[hybrid DFT (HSE06)] Pd2 Y3 (space group P4/mbm), (100)-oriented surface, 3.8 Å thick film: calculated bandgap = 0.00 eV
[HISS] Mg2 O8 V3 (space group C2/m), (100)-oriented surface, 9.8 Å thick film: calculated bandgap = 3.29 eV
[DFT (PBEsol)] Hf3NbCN2 (space group Imm2), (010) surface, 4.5 Å film: calculated bandgap = 0.00 eV
[MS0] Nb1 Ti1 (space group Pm-3m), (110)-oriented surface, 4.6 Å thick film: calculated bandgap = 0.00 eV
[DFT (PBEsol)] MnAu8Cu2, (110) film, about 8 Å thick (on the ordered crystal's own axes), with Ag for the outermost Au: calculated bandgap = 0.00 eV
[hybrid DFT (HSE06)] ordered In0.5Ga0.5BP2 (space group P1): calculated bandgap = 0.97 eV
[DFT (r2SCAN)] La3Fe2N3P2 (space group I4/mmm), (100) surface, 7.5 Å film: calculated bandgap = 0.00 eV
[HSEsol] Ti1 V2 (space group I4/mmm), (110)-oriented surface, 4.3 Å thick film: calculated bandgap = 0.00 eV
[hybrid DFT (HSE06)] EuAgSeF (space group P4/nmm), (100) surface, 10.2 Å film (remark: doubtful): calculated bandgap = 0.91 eV; vs measured: bulk EuAgSeF (P4/nmm): band gap = 2.11 eV (powder, diffuse reflectance spectroscopy)
[DFT (PBEsol)] Cr1 V3 (space group P4/mmm): calculated bandgap = 0.00 eV
[rev-vdW-DF2] Hf1 O4 W1 (space group Cmmm): calculated bandgap = 0.00 eV
[DFT (PBEsol)] ZrNb4TaGe4 (space group P4/m): calculated bandgap = 0.00 eV